Simulation summary

- Rb3TiF7 (P4/mbm, no. 127), -1.5% axial strain in the [100] direction: DFT-PBE (remark: doubtful: the differences between the cells may be largely numerical noise or rounding) hole effective mass m_h* harmonically averaged over directions 5.001 mₑ
- smithsonite (ZnCO3) (R-3c, no. 167): SevenNet-0 (machine-learned potential) mean atomic volume 9.8 A^3/atom; vs experiment: volume 9.39 Å³/atom (diffraction)